First-principles data

Calculations on LaScNi₂Sn₂ (P3̄m1, No. 164) with MACE-MPA-0 (machine-learned potential) yield a single-crystal elastic constant C44 of 39.40 GPa and a polycrystalline Poisson's ratio ν (Hill average) of 0.286.
Calculations on the (110) surface plane of MoNi₂Al (P4/mmm, No. 123) (3.8 Å thick) with MACE-MPA-0 (machine-learned potential) yield a surface energy per unit area of 1.98 J m⁻².
With SOGGA, we obtain for TiRu₅Si₄ (P4/mmm, No. 123) a N(E) within ~0.2 eV of E_F of 0.230 states/eV per atom.
Calculations on the (010) surface plane of BaCuSn (C2/m, No. 12) (4.4 Å thick) with r2SCAN yield a surface energy per unit area of 0.82 J m⁻².
With r2SCAN, we obtain for the (10-10) surface of Mg3Ir2RhGa3 (P-62m) (12.6 Å film) a workfunction of 4.24 eV.
With HSEsol+SOC, we obtain for a nanosheet of InTaOBr₄ (C2, No. 5) (4L) a conduction band minimum below the vacuum level of 5.06 eV.
With HSE06, we obtain for Hf replacing vanadium in scheelite-type scandium vanadate (I4₁/a, No. 88) (on 1 of 10 sublattice sites) a computed largest eigenvalue gap in the neighborhood of the Fermi level of 3.399 eV, a computed energy gap between occupied and unoccupied states of 0.070 eV, a total magnetization of the cell of 1 μB and a largest single-site spin moment (m_max) of 0.135 μB. As measured, undoped ScVO4 (I41/amd) has an optical gap of 3.49 eV (77 K, lowest band of the luminescence excitation spectrum).
Calculations on the (112̄0) surface plane of FeCo₃Pd₂ (P3m1, No. 156) (7.8 Å thick) with HSE06 yield a net magnetization of 1.63 μB per atom.
Calculations on Co replacing Si in hexagonal tungsten disilicide (P6₂22, No. 180) (on 1 of 18 sublattice sites) with r2SCAN yield a unit cell dimension a of 4.627 angstrom, a lattice parameter c of 6.479 angstrom, a mean dopant-site bond length (CN = 10) of 2.555 angstrom and a relative change in volume per atom of -0.005 %.
With LAK, we obtain for the (112̄0) surface plane of SnGe₄Se₄Te (R3m, No. 160) (8.0 Å thick) a conduction band minimum below the vacuum level of 3.94 eV.
With HSE06, we obtain for MnPtSe₄ (C2/m, No. 12) (remark: not the ground state) a computed electronic band gap of 0.00 eV.
Calculations on the (001) surface plane of Sc₂BiO (P4/nmm, No. 129) (8.3 Å thick) with HSE06 yield a computed electronic band gap of 0.00 eV.